DFT results

Task: estimate the hybrid DFT (HSE06) result for AlZnCsP2 in No. 12.
Answer: energy of formation -0.57 eV/atom

Task: estimate the TM result for Y2AuAg3 in P4mm.
Answer: energy of formation -0.41 eV/atom

Q: What does DFT (r2SCAN) give for SrB2S4 in No. 66?
A: The energy of formation is -1.11 eV/atom.

Q: What does rMS-RPBEl give for Al2W5CN2 in No. 166 (remark: doubtful: it includes the strain energy of another functional's geometry)?
A: The energy of formation is 0.17 eV/atom.

Q: What does AM05 give for Al2Co4FeMo in No. 166 (remark: doubtful: it includes the strain energy of another functional's geometry)?
A: The energy of formation is -0.27 eV/atom.

Task: estimate the PET-OMAD-S (machine-learned potential) result for Sn4Ge10SiC in P1.
Answer: energy of formation 0.16 eV/atom

Task: estimate the hybrid DFT (HSE06) result for Ni2Hf3Si3Ge in No. 8.
Answer: energy of formation -0.78 eV/atom

Task: estimate the OFR2 result for Ti2Zr2Si3GeTe4 in No. 5 (remark: doubtful: it includes the strain energy of another functional's geometry).
Answer: energy of formation -0.74 eV/atom

Task: estimate the DFT (LDA) result for Sn2Tl4FeSc2 in No. 139 (remark: doubtful).
Answer: energy of formation -0.09 eV/atom

Task: estimate the optB88-vdW result for TaS2 in No. 42 (input structure: Cmm2, No. 35).
Answer: energy of formation -1.33 eV/atom
When TaS2 (P63/mmc) is measured, the formation enthalpy is -354 kJ/mol (powder, Kubaschewski's thermochemical tables).

Task: estimate the SevenNet-0 (machine-learned potential) result for Nb2Co8NiAl in P3m1.
Answer: energy of formation -0.14 eV/atom

Task: estimate the DFT (PBEsol) result for Rh2FeTe4 in No. 2.
Answer: energy of formation -0.30 eV/atom